Ti (#225); WC; density of states within about 0.2 eV of the Fermi level: 1.643 states/eV per atom; mean Fermi velocity: 3.603 10⁵ m/s; Drude plasma energy (mean over directions): 6.025 eV; resistivity times mean free path, ρλ (mean over directions): 5.253 10⁻¹⁶ Ω m² [experimental value: Ti (P63/mmc): plasma energy = 2.52 eV (Drude fit by eye to infrared optical constants)]
zinc-blende CdSe (F-43m), +0.8% biaxial strain in the (111) plane; LDA; mean electron mass: 0.05 electron masses [experimental value: CdSe (F-43m): electron mass = 0.119 m_e (film, doped, 10.5 nm, 4.2 K, cyclotron resonance)]
delafossite CuGaO2 (#166), +1% equibiaxial strain in (0001); PET-OMAD-S (machine-learned potential); energy relative to the unstrained cell: 1.835 meV/atom; mean in-plane stress, positive in tension: 2.655 GPa
Ba2AlTaO6 (Fm-3m); PBEsol; bulk modulus: 176 GPa